Computed values

CsAgH3 [I4/mmm]
functional: GGA-PBEsol
hole mass (harmonic mean over directions): 0.448 m_e
shear modulus (Hill average): 6.43 GPa
Young's modulus (Hill average): 16.70 GPa
elastic constant C11: 28.06 GPa
elastic constant C12: -1.71 GPa

Mg3Zn4Se7 [R3m]
functional: LDA
remark: doubtful: it includes the strain energy of another functional's geometry
formation energy: -0.87 eV per atom

Y3IrCu2Al3 [P-62m]
functional: HSE
remark: doubtful: it includes the strain energy of another functional's geometry
formation energy: -0.66 eV per atom

Sr2PtH4 [I4/mmm]
functional: HSE
formation energy: -0.67 eV per atom

Y2ScAlN4 [Pmmm]
functional: WC
electron effective mass: 0.20 electron masses

FePd3 [I4/mmm]
functional: GGA-PBEsol
lowest optical phonon at the zone centre (negative if imaginary): 146.0 cm⁻¹

PtSn [P213], on the lattice of RhSn
functional: BEEF-vdW
density of states within about 0.4 eV of the Fermi level: 0.389 states/eV per atom

CaZn2P2 [P-3m1], +4.5% axial strain along [11-20] at fixed cross-section
functional: r²SCAN
mean distance to the nearest neighbour: 2.534 Å
shortest distance from Zn to its first shell of neighbours: 2.434 Å
longest distance from Zn to its first shell of neighbours: 2.514 Å

Sr2CdO3 [Imm2]
functional: GGA-PBEsol
remark: without LO-TO splitting
highest zone-center phonon: 481 cm⁻¹

Ru3PtCu2Al6 [I4mm]
functional: r²SCAN
density: 8.214 g/cm³
mean distance to the nearest neighbour: 2.552 Å
lattice constant a: 4.275 Å
lattice constant c: 17.42 Å
mean distance from Ru to its 14 nearest neighbours: 2.751 Å
mean distance from Pt to its 14 nearest neighbours: 2.783 Å

CoMo3 [Immm], +1% uniaxial strain along [001]
functional: SevenNet-l3i5 (machine-learned potential)
remark: without LO-TO splitting
highest zone-center phonon: 222 cm⁻¹

Be3N2 [P63/mmc], +1.2% isotropic strain within the (0001) plane
functional: HSE
calculated smallest direct gap: 6.071 eV
energy relative to the unstrained cell: 3.595 meV/atom
mean in-plane stress, positive in tension: 6.967 GPa
observed: Be3N2 (Ia-3): band gap = 3.8 eV (film, ellipsometry)

Mg2BeBN3 [P63/mmc]
functional: r²SCAN
hole mass (harmonic mean over directions): 1.090 m_e

Ga3AlP2Sb2 [P3m1]
functional: HSE
remark: without LO-TO splitting
highest zone-center phonon: 434 cm⁻¹

NbW3CN3 [P-6m2]
functional: GGA-PBEsol
phonon-limited resistivity at 300 K: 18.9 μΩ cm

AgIn2AlF6 [Fm-3m]
functional: rMS-RPBEl
volume: 16.4 Å³ per atom